Relaxed structures from a DFT study of interstitial Ti in CdTe (F-43m)

They can include metastable forms and reference structures, such as a clean host or a free molecule. Learned potentials proposed many of the starting structures, and made any amorphous part.

A periodic cell (Cd27Te27Ti, charge +4), relaxed in r2SCAN+rVV10 with forces of up to 0.11 eV/Å left:
55
Lattice="9.7754 0 -9.7754 0 9.7754 -9.7754 9.7754 9.7754 0" pbc="T T T"
Te 14.671 14.626 -17.95
Te 11.478 11.379 -17.92
Te 17.908 17.829 -17.936
Te 11.412 8.098 -14.652
Te 14.67 11.371 -14.713
Te 17.927 14.623 -14.702
Te 8.149 11.377 -14.584
Te 11.484 14.745 -14.582
Te 14.562 17.812 -14.582
Cd 6.735 6.529 -13.044
Cd 9.813 9.704 -13.041
Cd 13.02 12.809 -13.047
Ti 13.021 16.268 -13.047
Te 17.893 11.38 -11.51
Te 14.556 14.737 -11.515
Te 11.486 17.812 -11.506
Te 11.401 4.863 -11.424
Te 14.631 8.103 -11.438
Te 8.162 8.161 -11.361
Te 4.923 11.401 -11.365
Te 11.36 11.37 -11.394
Te 8.121 14.626 -11.39
Cd 9.814 6.488 -9.825
Cd 13.02 9.717 -9.85
Cd 9.765 13.029 -9.781
Cd 6.544 9.795 -9.746
Cd 9.549 0.214 -9.578
Cd 6.699 3.052 -9.599
Cd 3.252 6.529 -9.56
Te 8.143 4.934 -8.151
Te 11.345 8.172 -8.189
Te 8.137 11.431 -8.152
Te 14.568 11.377 -8.178
Te 4.93 8.163 -8.127
Te 11.371 14.623 -8.141
Cd 13.022 6.54 -6.754
Cd 6.72 0.212 -6.74
Cd 9.593 3.056 -6.696
Cd 9.744 9.803 -6.554
Cd 3.25 3.287 -6.492
Cd 0.034 6.514 -6.486
Cd 6.468 6.486 -6.48
Cd 3.245 9.704 -6.48
Cd 6.505 13.033 -6.531
Te 8.106 8.175 -4.952
Te 4.871 4.862 -4.888
Te 11.363 11.403 -4.935
Cd 3.256 0.217 -3.261
Cd 0.029 3.288 -3.277
Cd 6.47 3.286 -3.257
Cd 3.25 6.474 -3.267
Cd 9.535 6.542 -3.269
Cd 6.441 9.72 -3.278
Cd 6.461 6.511 -0.055
Cd 3.252 3.287 -0.048

A periodic cell (Cd27Te27Ti, charge +2, atomic moments summing to 1.6 μB), relaxed in r2SCAN+rVV10:
55
Lattice="9.7754 0 -9.7754 0 9.7754 -9.7754 9.7754 9.7754 0" pbc="T T T"
Te 11.404 11.401 -17.926
Te 17.92 17.918 -17.923
Te 14.678 14.647 -17.832
Cd 13.032 9.812 -16.295
Cd 9.794 13.032 -16.305
Te 11.426 8.134 -14.675
Te 8.139 11.417 -14.671
Te 14.664 11.548 -14.66
Ti 14.657 14.632 -14.652
Te 17.831 14.65 -14.676
Te 14.66 17.835 -14.668
Te 11.503 14.649 -14.648
Cd 9.762 9.764 -13.119
Cd 9.766 3.252 -13.018
Cd 16.303 9.805 -13.028
Cd 6.656 6.674 -12.905
Cd 12.839 12.882 -12.837
Te 14.648 14.648 -11.504
Te 11.419 4.872 -11.423
Te 14.673 8.132 -11.43
Te 4.883 11.415 -11.42
Te 17.923 11.4 -11.403
Te 8.138 14.655 -11.42
Te 11.402 17.922 -11.403
Te 8.229 8.205 -11.316
Te 11.303 11.271 -11.304
Cd 9.775 0.006 -9.772
Cd 6.534 3.257 -9.786
Cd 13.022 3.253 -9.77
Cd 9.775 6.424 -9.775
Cd 3.239 6.543 -9.772
Cd 6.427 9.764 -9.785
Cd 13.122 9.763 -9.761
Cd 9.773 13.101 -9.77
Te 11.317 8.202 -8.233
Te 8.234 11.276 -8.24
Te 8.132 4.87 -8.13
Te 4.875 8.129 -8.123
Te 14.668 11.419 -8.139
Te 11.416 14.656 -8.137
Cd 12.904 6.666 -6.66
Cd 6.708 12.899 -6.702
Cd 6.541 0.019 -6.54
Cd 3.272 3.276 -6.504
Cd 0.007 6.544 -6.538
Cd 6.511 6.513 -6.509
Cd 9.787 9.765 -6.433
Te 4.887 4.885 -4.888
Te 8.125 8.129 -4.88
Te 11.413 11.417 -4.885
Cd 6.508 3.274 -3.272
Cd 3.266 6.515 -3.267
Cd 3.234 0.017 -3.237
Cd 9.775 6.544 -3.239
Cd 6.541 6.541 -0.009

A periodic cell (Cd27Te27Ti), relaxed in r2SCAN+rVV10:
55
Lattice="9.7754 0 -9.7754 0 9.7754 -9.7754 9.7754 9.7754 0" pbc="T T T"
Cd 13.073 13.078 -19.533
Te 11.415 11.44 -17.913
Te 17.978 17.908 -17.911
Te 14.685 14.627 -17.825
Cd 9.859 6.553 -16.242
Cd 9.865 13.07 -16.177
Cd 12.947 16.193 -16.168
Te 14.866 11.273 -14.877
Te 17.997 14.613 -14.748
Te 14.548 18.071 -14.721
Te 11.437 8.181 -14.625
Te 8.222 11.401 -14.557
Cd 14.438 13.936 -14.344
Te 11.294 14.704 -14.282
Cd 16.177 16.017 -13.073
Cd 6.502 13.025 -13.001
Ti 13.428 16.056 -13.016
Cd 9.795 9.721 -12.852
Cd 16.271 9.824 -12.928
Te 11.572 11.434 -11.641
Te 8.058 7.948 -11.509
Te 11.399 17.821 -11.467
Te 11.432 4.896 -11.394
Te 4.866 11.373 -11.379
Te 17.934 11.464 -11.385
Te 14.625 8.177 -11.349
Te 8.028 14.619 -11.25
Te 14.043 14.203 -11.156
Cd 9.958 12.95 -9.978
Cd 6.536 9.663 -9.88
Cd 9.779 0.055 -9.762
Cd 9.709 6.479 -9.776
Cd 12.842 9.807 -9.786
Cd 6.46 3.305 -9.746
Cd 16.21 6.574 -9.689
Cd 3.169 6.495 -9.595
Te 8.306 11.256 -8.383
Te 4.892 8.118 -8.168
Te 8.154 4.818 -8.087
Te 11.39 8.014 -8.125
Te 14.647 11.305 -8.148
Te 11.316 14.582 -8.082
Cd 6.801 12.898 -6.741
Cd 6.691 0.132 -6.558
Cd 3.232 9.76 -6.562
Cd 6.477 6.463 -6.521
Cd 9.774 9.699 -6.547
Cd 13.062 12.987 -6.54
Te 4.863 4.839 -4.873
Te 8.013 8.199 -4.918
Te 11.332 11.403 -4.938
Cd 3.171 0.12 -3.261
Cd 0.044 3.296 -3.259
Cd 3.298 6.544 -3.252
Cd 9.406 6.535 -3.216

A periodic cell (Cd27Te27Ti, atomic moments summing to 2.8 μB), relaxed in r2SCAN+rVV10:
55
Lattice="9.7754 0 -9.7754 0 9.7754 -9.7754 9.7754 9.7754 0" pbc="T T T"
Cd 13.049 13.05 -19.525
Te 11.418 11.413 -17.909
Te 14.683 14.669 -17.861
Te 17.931 17.945 -17.932
Cd 9.802 13.049 -16.279
Cd 19.533 16.304 -16.318
Te 11.403 8.12 -14.678
Te 8.138 11.415 -14.671
Te 14.672 11.412 -14.657
Ti 14.667 14.673 -14.662
Te 17.861 14.669 -14.686
Te 14.659 17.88 -14.667
Te 11.466 14.663 -14.642
Cd 9.774 9.777 -13.099
Cd 19.523 13.046 -13.052
Cd 13.033 6.524 -13.032
Cd 9.796 16.296 -13.008
Cd 6.63 6.647 -12.927
Cd 12.929 12.893 -12.921
Te 14.646 14.67 -11.468
Te 11.414 4.86 -11.421
Te 14.676 8.115 -11.401
Te 4.879 11.416 -11.415
Te 17.912 11.411 -11.416
Te 8.143 14.656 -11.408
Te 11.392 17.942 -11.395
Te 8.216 8.199 -11.338
Te 11.346 11.316 -11.341
Cd 9.779 0.051 -9.772
Cd 9.772 6.436 -9.779
Cd 6.451 9.775 -9.782
Cd 13.099 9.767 -9.766
Cd 16.275 13.043 -9.803
Cd 9.777 13.075 -9.775
Cd 6.546 16.298 -9.755
Cd 13.01 16.301 -9.796
Te 4.875 8.119 -8.15
Te 11.33 8.191 -8.218
Te 8.208 11.314 -8.21
Te 8.13 4.859 -8.138
Te 14.666 11.414 -8.139
Te 11.406 14.66 -8.146
Cd 12.918 6.639 -6.627
Cd 6.629 12.895 -6.628
Cd 6.522 0.002 -6.521
Cd 3.26 3.273 -6.514
Cd 6.52 6.523 -6.519
Cd 3.26 9.776 -6.518
Cd 9.781 9.77 -6.451
Te 4.887 4.888 -4.888
Te 8.149 8.115 -4.875
Te 11.411 11.413 -4.883
Cd 3.252 0.001 -3.252
Cd 6.514 3.273 -3.263
Cd 6.528 9.765 -3.248

A periodic cell (Cd27Te27Ti, charge -2), relaxed in r2SCAN+rVV10:
55
Lattice="9.7754 0 -9.7754 0 9.7754 -9.7754 9.7754 9.7754 0" pbc="T T T"
Te 15.03 14.271 -18.283
Te 17.887 18.005 -17.851
Te 11.346 11.551 -17.783
Cd 9.847 6.655 -16.29
Cd 13.044 9.922 -16.199
Cd 13.925 15.04 -15.918
Te 18.289 14.318 -14.99
Te 11.061 15.446 -14.801
Te 14.518 18.121 -14.821
Te 14.769 11.499 -14.712
Te 11.448 8.208 -14.614
Te 8.245 11.485 -14.613
Cd 16 15.313 -13.894
Ti 13.443 15.997 -13.477
Cd 13.133 13.339 -13.125
Cd 16.238 9.892 -13.001
Cd 6.462 12.981 -13.012
Cd 12.974 19.49 -12.974
Cd 9.747 9.749 -12.87
Te 8.052 7.858 -11.773
Te 11.549 11.464 -11.548
Te 11.379 4.921 -11.362
Te 14.63 8.205 -11.408
Te 4.878 11.279 -11.394
Te 17.801 11.554 -11.328
Te 8.049 14.551 -11.269
Te 11.255 17.966 -11.275
Te 14.761 15.442 -11.079
Cd 6.567 9.452 -10.006
Cd 6.327 3.558 -9.818
Cd 16.301 6.663 -9.786
Cd 9.736 6.819 -9.779
Cd 9.839 12.88 -9.832
Cd 9.695 0.206 -9.679
Cd 12.861 9.754 -9.729
Cd 3.026 6.623 -9.424
Te 8.38 10.94 -8.373
Te 8.126 5.007 -8.159
Te 14.621 11.476 -8.24
Te 11.716 7.846 -8.095
Te 11.294 14.545 -8.058
Te 4.845 8.287 -8.04
Cd 6.836 12.623 -6.779
Cd 10.02 9.452 -6.559
Cd 6.521 0.239 -6.497
Cd 6.5 6.602 -6.496
Cd 13.023 12.968 -6.454
Cd 9.795 3.564 -6.359
Te 4.884 4.872 -4.883
Te 11.377 11.298 -4.868
Te 8.045 8.279 -4.844
Cd 0.088 3.184 -3.166
Cd 3.268 6.498 -3.234
Cd 9.421 6.59 -3.037
Cd 3.184 3.17 -0.081

A periodic cell (Cd27Te27Ti, charge -1, atomic moments summing to 0.9 μB), relaxed in r2SCAN+rVV10:
55
Lattice="9.7754 0 -9.7754 0 9.7754 -9.7754 9.7754 9.7754 0" pbc="T T T"
Te 14.813 14.609 -17.984
Te 11.398 11.504 -17.91
Te 17.943 17.967 -17.926
Cd 9.812 6.606 -16.252
Cd 12.955 9.813 -16.313
Cd 9.795 13.136 -16.19
Cd 13.216 15.966 -16.049
Te 14.926 11.24 -14.917
Te 17.98 14.623 -14.797
Te 11.403 8.205 -14.612
Te 8.189 11.372 -14.608
Te 14.594 18.198 -14.639
Cd 14.418 13.871 -14.372
Te 11.144 14.381 -14.073
Ti 13.213 15.972 -13.203
Cd 16.047 16.01 -13.195
Cd 9.793 3.34 -13.061
Cd 6.539 13.021 -13.023
Cd 16.317 9.812 -12.943
Cd 9.72 9.732 -12.822
Te 11.577 11.353 -11.579
Te 8.007 7.871 -11.528
Te 11.412 4.922 -11.401
Te 14.62 8.204 -11.383
Te 17.921 11.504 -11.396
Te 11.406 17.895 -11.407
Te 4.911 11.405 -11.343
Te 8.064 14.616 -11.272
Te 14.049 14.33 -11.142
Cd 9.97 12.938 -9.971
Cd 6.543 9.623 -9.879
Cd 9.762 0.106 -9.753
Cd 13.07 3.324 -9.787
Cd 16.273 6.614 -9.79
Cd 16.197 13.14 -9.798
Cd 9.75 6.564 -9.738
Cd 12.818 9.731 -9.711
Cd 3.176 6.529 -9.543
Te 8.378 11.168 -8.382
Te 14.616 11.367 -8.194
Te 8.123 4.862 -8.123
Te 4.882 8.162 -8.107
Te 11.27 14.616 -8.072
Te 11.531 7.866 -7.995
Cd 6.84 12.875 -6.82
Cd 6.571 0.131 -6.564
Cd 13.024 13.015 -6.552
Cd 6.489 6.486 -6.496
Cd 9.874 9.618 -6.543
Te 4.864 4.839 -4.875
Te 8.089 8.162 -4.886
Te 11.324 11.421 -4.924
Cd 3.286 6.551 -3.268
Cd 3.184 0.186 -3.209
Cd 9.528 6.545 -3.167

A periodic cell (Cd27Te27Ti, charge -1, atomic moments summing to 2.2 μB), relaxed in r2SCAN+rVV10 with forces of up to 0.17 eV/Å left:
55
Lattice="9.7754 0 -9.7754 0 9.7754 -9.7754 9.7754 9.7754 0" pbc="T T T"
Te 14.842 14.494 -18.099
Te 11.383 11.42 -17.904
Te 17.971 17.959 -17.927
Cd 9.79 6.547 -16.269
Cd 13.031 9.82 -16.263
Cd 14.361 14.927 -15.399
Te 14.335 18.171 -14.955
Te 17.928 14.625 -14.754
Te 8.142 11.434 -14.655
Te 14.736 11.414 -14.719
Te 11.406 8.17 -14.65
Te 11.173 14.785 -14.611
Ti 13.209 16.182 -13.276
Cd 16.096 16.298 -13.324
Cd 13.102 13.153 -13.158
Cd 9.767 3.339 -13.038
Cd 13.041 6.53 -13.026
Cd 9.742 9.796 -13
Cd 16.272 9.803 -13.017
Te 8.062 8.02 -11.584
Te 11.493 11.414 -11.501
Te 11.424 17.862 -11.493
Te 11.371 4.939 -11.396
Te 14.626 8.194 -11.401
Te 4.87 11.406 -11.383
Te 17.94 11.42 -11.424
Te 8.049 14.633 -11.335
Te 14.541 14.74 -11.195
Cd 6.543 9.691 -9.9
Cd 9.829 13.001 -9.88
Cd 6.565 3.275 -9.761
Cd 12.962 3.27 -9.802
Cd 16.288 6.636 -9.77
Cd 9.824 6.741 -9.749
Cd 12.881 9.728 -9.695
Cd 3.151 6.585 -9.555
Te 8.331 11.174 -8.298
Te 8.149 4.978 -8.207
Te 14.652 11.406 -8.215
Te 4.898 8.215 -8.119
Te 11.326 14.605 -8.102
Te 11.675 7.864 -8.01
Cd 6.754 12.835 -6.719
Cd 9.707 3.319 -6.561
Cd 9.987 9.577 -6.628
Cd 6.553 0.074 -6.544
Cd 6.516 6.536 -6.516
Cd 13.042 12.993 -6.529
Te 4.863 4.89 -4.911
Te 8.104 8.238 -4.937
Te 11.288 11.45 -4.937
Cd 3.23 0.186 -3.31
Cd 6.471 3.267 -3.267
Cd 9.498 6.539 -3.224
Cd 0.043 0.026 -0.037

A periodic cell (Cd27Te27Ti, charge +1, atomic moments summing to 2.2 μB), relaxed in r2SCAN+rVV10:
55
Lattice="9.7754 0 -9.7754 0 9.7754 -9.7754 9.7754 9.7754 0" pbc="T T T"
Cd 13.048 13.046 -19.528
Te 11.413 11.412 -17.917
Te 14.684 14.668 -17.869
Te 17.928 17.927 -17.929
Cd 13.039 9.807 -16.288
Cd 9.806 13.046 -16.281
Te 11.418 8.128 -14.681
Te 8.143 11.41 -14.673
Te 14.668 11.468 -14.656
Te 17.869 14.662 -14.681
Te 14.661 17.89 -14.666
Te 11.463 14.667 -14.644
Ti 14.676 14.688 -14.646
Cd 9.767 9.761 -13.106
Cd 16.3 9.801 -13.028
Cd 19.531 13.037 -13.042
Cd 9.781 16.307 -13.018
Cd 6.626 6.648 -12.928
Cd 12.9 12.913 -12.894
Te 14.645 14.661 -11.457
Te 11.419 4.86 -11.422
Te 14.674 8.126 -11.422
Te 4.879 11.41 -11.413
Te 17.924 11.405 -11.403
Te 8.139 14.652 -11.417
Te 11.397 17.928 -11.398
Te 8.213 8.187 -11.334
Te 11.332 11.302 -11.341
Cd 9.782 0.023 -9.767
Cd 9.773 6.425 -9.778
Cd 6.44 9.762 -9.782
Cd 13.099 9.761 -9.769
Cd 16.285 13.038 -9.796
Cd 9.771 13.076 -9.777
Cd 6.539 16.307 -9.777
Cd 13.013 16.303 -9.781
Te 11.332 8.178 -8.219
Te 8.203 11.304 -8.217
Te 8.132 4.859 -8.131
Te 4.869 8.126 -8.132
Te 14.665 11.407 -8.143
Te 11.408 14.649 -8.143
Cd 12.931 6.646 -6.625
Cd 6.651 12.917 -6.648
Cd 6.53 0.007 -6.529
Cd 3.269 3.269 -6.508
Cd 6.515 6.517 -6.518
Cd 9.78 9.763 -6.455
Cd 9.772 16.304 -6.537
Te 4.888 4.886 -4.887
Te 8.13 8.126 -4.879
Te 11.407 11.407 -4.888
Cd 6.512 3.263 -3.267
Cd 3.258 6.519 -3.262
Cd 3.244 0.006 -3.248

A periodic cell (Cd27Te27Ti, charge +3, atomic moments summing to 0.8 μB), relaxed in r2SCAN+rVV10 with forces of up to 0.10 eV/Å left:
55
Lattice="9.7754 0 -9.7754 0 9.7754 -9.7754 9.7754 9.7754 0" pbc="T T T"
Te 14.666 14.619 -17.952
Te 11.452 11.385 -17.914
Te 17.908 17.837 -17.933
Te 11.407 8.103 -14.66
Te 14.664 11.369 -14.706
Te 17.92 14.621 -14.695
Te 8.153 11.387 -14.611
Te 11.425 14.685 -14.645
Te 14.617 17.844 -14.644
Cd 6.707 6.531 -13.041
Cd 9.794 9.714 -13.044
Cd 13.022 12.848 -13.044
Ti 13.03 16.294 -13.041
Te 17.886 11.393 -11.483
Te 11.426 17.843 -11.451
Te 11.4 4.86 -11.423
Te 14.639 8.108 -11.434
Te 8.156 8.151 -11.365
Te 4.91 11.391 -11.382
Te 11.361 11.366 -11.401
Te 8.119 14.62 -11.396
Te 14.621 14.683 -11.448
Cd 9.797 6.483 -9.811
Cd 13.021 9.73 -9.832
Cd 6.537 9.793 -9.754
Cd 9.764 13.025 -9.783
Cd 6.615 3.167 -9.678
Cd 9.581 0.184 -9.611
Cd 3.254 6.533 -9.583
Te 8.142 4.91 -8.151
Te 11.35 8.162 -8.187
Te 8.139 11.417 -8.151
Te 14.589 11.39 -8.183
Te 4.929 8.154 -8.131
Te 11.378 14.62 -8.144
Cd 6.686 0.187 -6.709
Cd 13.024 6.535 -6.731
Cd 9.681 3.167 -6.611
Cd 3.253 3.273 -6.497
Cd 0.026 6.503 -6.493
Cd 6.484 6.483 -6.494
Cd 3.245 9.715 -6.496
Cd 9.747 9.791 -6.547
Cd 6.503 13.026 -6.531
Te 4.874 4.86 -4.891
Te 8.11 8.161 -4.942
Te 11.373 11.39 -4.924
Cd 3.256 0.167 -3.262
Cd 0.021 3.274 -3.274
Cd 6.479 3.272 -3.264
Cd 3.25 6.483 -3.268
Cd 9.564 6.533 -3.267
Cd 6.463 9.732 -3.277
Cd 3.247 3.269 -0.04
Cd 6.47 6.505 -0.046

A periodic cell (Cd27Te27Ti, charge +2, atomic moments summing to 1.6 μB), relaxed in r2SCAN+rVV10 with forces of up to 0.13 eV/Å left:
55
Lattice="9.7754 0 -9.7754 0 9.7754 -9.7754 9.7754 9.7754 0" pbc="T T T"
Te 11.38 11.393 -17.957
Te 14.635 14.695 -17.967
Te 17.895 17.939 -17.955
Cd 13.004 9.796 -16.298
Cd 16.244 13.096 -16.308
Cd 19.512 16.322 -16.342
Te 11.369 8.139 -14.702
Te 8.139 11.378 -14.723
Te 14.655 11.405 -14.717
Te 11.373 14.659 -14.703
Te 17.888 14.704 -14.696
Te 14.647 17.897 -14.722
Cd 9.77 9.792 -13.056
Cd 16.246 9.805 -13.058
Cd 6.597 13.029 -13.067
Cd 13.014 13.03 -13.1
Cd 13.011 19.452 -13.073
Cd 16.25 16.311 -13.031
Te 11.51 4.723 -11.588
Te 4.807 11.446 -11.546
Te 11.366 11.428 -11.454
Te 14.621 14.651 -11.454
Te 14.624 8.158 -11.435
Te 17.891 11.398 -11.426
Te 8.108 14.699 -11.431
Te 11.364 17.908 -11.425
Te 8.139 8.131 -11.303
Cd 9.977 6.318 -10.052
Cd 6.377 9.996 -9.877
Cd 16.268 6.572 -9.799
Cd 12.974 9.814 -9.838
Cd 19.524 9.783 -9.803
Cd 9.783 13.101 -9.841
Cd 16.249 13.062 -9.828
Cd 13.032 16.299 -9.831
Cd 3.279 13.008 -9.748
Te 8.136 5.014 -8.212
Ti 8.137 8.03 -8.243
Te 4.959 8.144 -8.185
Te 11.249 8.118 -8.224
Te 8.143 11.391 -8.175
Te 14.641 11.389 -8.207
Te 11.384 14.702 -8.182
Cd 9.766 3.275 -6.552
Cd 12.976 6.522 -6.551
Cd 16.256 9.785 -6.559
Cd 12.989 13.022 -6.64
Cd 6.321 6.399 -6.383
Cd 9.843 9.92 -6.431
Te 8.111 8.131 -5.006
Te 4.798 4.758 -4.865
Te 11.464 11.439 -4.863
Cd 9.766 6.513 -3.298
Cd 3.269 6.574 -3.325
Cd 9.664 13.009 -3.344

A periodic cell (Cd27Te27Ti, charge +2, atomic moments summing to 1.6 μB), relaxed in r2SCAN+rVV10 with forces of up to 0.12 eV/Å left:
55
Lattice="9.7754 0 -9.7754 0 9.7754 -9.7754 9.7754 9.7754 0" pbc="T T T"
Te 11.386 11.394 -17.872
Te 14.649 14.55 -17.929
Te 17.926 17.953 -17.886
Ti 16.183 16.331 -16.346
Te 17.859 14.684 -14.689
Te 11.414 8.175 -14.606
Te 8.177 11.445 -14.6
Te 14.628 11.354 -14.602
Te 11.401 14.646 -14.648
Te 14.644 17.972 -14.621
Cd 9.785 9.806 -12.987
Cd 13.016 13.037 -13.012
Cd 6.502 6.554 -12.887
Te 11.344 4.917 -11.445
Te 14.628 8.128 -11.361
Te 8.155 8.175 -11.369
Te 4.904 11.404 -11.39
Te 11.397 11.424 -11.375
Te 17.832 11.408 -11.415
Te 8.159 14.648 -11.389
Te 14.627 14.659 -11.389
Te 11.372 17.871 -11.39
Cd 13.013 9.805 -9.765
Cd 6.482 3.298 -9.744
Cd 3.258 6.522 -9.736
Cd 9.734 6.511 -9.749
Cd 6.487 9.759 -9.737
Cd 9.767 13.041 -9.747
Te 11.406 8.122 -8.171
Te 8.176 11.347 -8.153
Te 8.126 4.878 -8.136
Te 4.872 8.129 -8.125
Te 14.628 11.422 -8.143
Te 11.393 14.655 -8.136
Cd 6.523 0.189 -6.473
Cd 3.264 3.3 -6.5
Cd 9.752 3.297 -6.505
Cd 0.125 6.546 -6.481
Cd 6.503 6.51 -6.514
Cd 12.948 6.524 -6.502
Cd 9.763 9.703 -6.515
Cd 3.265 9.757 -6.503
Cd 6.507 12.836 -6.502
Te 4.884 4.885 -4.877
Te 8.125 8.113 -4.885
Te 11.361 11.405 -4.941
Cd 3.28 6.52 -3.261
Cd 9.748 6.504 -3.28
Cd 6.507 3.302 -3.244
Cd 6.496 9.705 -3.25
Cd 9.792 12.951 -3.209
Cd 3.087 0.147 -3.12
Cd 0.082 0.142 -0.124
Cd 3.1 3.18 -0.12
Cd 6.531 6.519 -0.069

A periodic cell (Cd27Te27Ti, charge +2, atomic moments summing to 1.7 μB), relaxed in r2SCAN+rVV10:
55
Lattice="9.7754 0 -9.7754 0 9.7754 -9.7754 9.7754 9.7754 0" pbc="T T T"
Te 11.44 11.395 -17.911
Te 14.66 14.627 -17.941
Te 17.912 17.853 -17.94
Te 11.403 8.11 -14.665
Te 14.683 11.359 -14.696
Te 11.393 14.608 -14.668
Te 17.918 14.638 -14.698
Te 14.67 17.931 -14.682
Te 8.157 11.396 -14.628
Ti 12.994 16.308 -13.068
Cd 6.646 6.522 -13.04
Cd 9.8 9.74 -13.042
Cd 13.027 12.868 -13.048
Te 17.889 11.392 -11.467
Te 11.394 4.859 -11.424
Te 14.643 8.105 -11.43
Te 8.154 8.157 -11.389
Te 4.905 11.395 -11.387
Te 11.381 11.362 -11.384
Te 8.125 14.626 -11.401
Te 14.655 14.656 -11.427
Te 11.384 17.937 -11.388
Cd 9.786 6.497 -9.815
Cd 13.019 9.716 -9.806
Cd 6.533 9.786 -9.758
Cd 9.766 13.028 -9.781
Cd 9.635 0.14 -9.655
Cd 6.567 3.156 -9.701
Cd 3.253 6.532 -9.659
Te 8.112 4.908 -8.178
Te 11.36 8.132 -8.164
Te 8.142 11.409 -8.152
Te 14.598 11.369 -8.162
Te 11.39 14.631 -8.155
Te 4.908 8.152 -8.139
Cd 6.648 0.126 -6.651
Cd 9.669 3.191 -6.625
Cd 13.039 6.529 -6.643
Cd 3.245 3.268 -6.51
Cd 0.022 6.505 -6.511
Cd 6.481 6.497 -6.502
Cd 3.249 9.734 -6.498
Cd 9.751 9.783 -6.543
Cd 6.508 13.03 -6.532
Te 4.873 4.858 -4.896
Te 8.131 8.133 -4.929
Te 11.367 11.401 -4.923
Cd 3.251 0.141 -3.268
Cd 6.487 3.267 -3.264
Cd 3.247 6.487 -3.271
Cd 6.489 9.723 -3.276
Cd 9.776 13.05 -3.279
Cd 9.646 6.535 -3.242
Cd 3.249 3.267 -0.032
Cd 6.479 6.498 -0.035

A periodic cell (Cd27Te27Ti), relaxed in r2SCAN+rVV10 with forces of up to 0.18 eV/Å left:
55
Lattice="9.7754 0 -9.7754 0 9.7754 -9.7754 9.7754 9.7754 0" pbc="T T T"
Te 11.433 11.454 -17.919
Te 14.728 14.598 -17.872
Te 17.956 17.934 -17.949
Cd 9.782 6.583 -16.227
Cd 9.838 13.093 -16.227
Cd 13.057 16.096 -16.089
Te 14.864 11.279 -14.857
Te 17.915 14.633 -14.741
Te 14.59 18.115 -14.728
Te 11.404 8.19 -14.627
Te 8.215 11.403 -14.597
Cd 14.5 13.978 -14.406
Te 11.243 14.548 -14.195
Cd 9.784 3.326 -13.064
Ti 13.28 16.006 -13.067
Cd 16.086 16.109 -13.058
Cd 13.041 6.549 -13.034
Cd 16.307 9.789 -12.963
Cd 6.533 13.033 -13.02
Cd 9.77 9.749 -12.858
Te 11.565 11.418 -11.6
Te 8.061 7.938 -11.501
Te 11.456 17.877 -11.467
Te 11.414 4.893 -11.406
Te 14.617 8.188 -11.38
Te 4.917 11.385 -11.363
Te 17.92 11.47 -11.412
Te 14.024 14.242 -11.179
Te 8.038 14.61 -11.235
Cd 6.53 9.628 -9.854
Cd 9.944 12.929 -9.938
Cd 9.766 0.106 -9.756
Cd 9.742 6.503 -9.756
Cd 12.851 9.777 -9.764
Cd 16.223 13.096 -9.789
Cd 16.202 6.583 -9.732
Cd 3.141 6.498 -9.57
Te 8.342 11.182 -8.355
Te 14.62 11.358 -8.174
Te 8.135 4.833 -8.121
Te 11.477 7.932 -8.07
Te 4.886 8.102 -8.131
Te 11.266 14.609 -8.06
Cd 6.814 12.845 -6.771
Cd 6.66 0.162 -6.604
Cd 6.494 6.455 -6.495
Cd 9.843 9.628 -6.532
Cd 3.225 9.769 -6.543
Cd 13.035 13.023 -6.536
Te 4.858 4.843 -4.859
Te 8.086 8.138 -4.889
Te 11.322 11.417 -4.934
Cd 3.239 0.185 -3.288
Cd 9.489 6.526 -3.132
Cd 3.302 3.305 -0.017

A periodic cell (Cd27Te27Ti), relaxed in r2SCAN+rVV10:
55
Lattice="9.7754 0 -9.7754 0 9.7754 -9.7754 9.7754 9.7754 0" pbc="T T T"
Te 14.852 14.5 -18.06
Te 11.38 11.418 -17.879
Te 17.934 17.932 -17.916
Cd 9.774 6.511 -16.278
Cd 13.028 9.792 -16.259
Cd 14.279 14.856 -15.378
Te 11.064 15.211 -15.081
Te 11.408 8.125 -14.666
Te 8.091 11.349 -14.663
Te 14.727 11.387 -14.719
Te 17.821 14.675 -14.726
Te 14.36 17.956 -14.718
Cd 6.452 6.705 -13.153
Cd 12.963 13.091 -13.222
Ti 12.925 15.806 -13.236
Cd 9.715 3.37 -13.039
Cd 9.785 9.779 -13.03
Cd 16.241 9.773 -13.021
Te 11.494 11.383 -11.502
Te 11.462 17.95 -11.513
Te 11.367 4.926 -11.398
Te 8.174 8.116 -11.441
Te 14.649 8.139 -11.398
Te 17.916 11.401 -11.439
Te 4.905 11.478 -11.361
Te 8.159 14.627 -11.392
Te 14.745 14.88 -11.28
Cd 9.876 12.987 -9.862
Cd 9.766 0.05 -9.763
Cd 12.951 3.287 -9.768
Cd 12.876 9.667 -9.755
Cd 6.55 9.777 -9.848
Cd 3.235 6.646 -9.655
Cd 9.864 6.665 -9.672
Cd 16.287 12.95 -9.737
Te 8.377 11.209 -8.252
Te 8.111 4.905 -8.219
Te 14.573 11.355 -8.187
Te 11.385 14.678 -8.18
Te 4.917 8.231 -8.124
Te 11.714 7.896 -8.004
Cd 6.737 12.805 -6.697
Cd 10.004 9.566 -6.595
Cd 3.253 3.289 -6.543
Cd 9.67 3.269 -6.501
Cd 6.537 6.538 -6.541
Cd 16.222 9.765 -6.548
Te 11.287 11.503 -4.951
Te 4.89 4.899 -4.922
Te 8.092 8.243 -4.93
Cd 3.283 0.294 -3.335
Cd 6.514 3.294 -3.288
Cd 3.274 6.508 -3.253
Cd 9.579 6.608 -3.228
Cd 6.565 6.57 -0.036
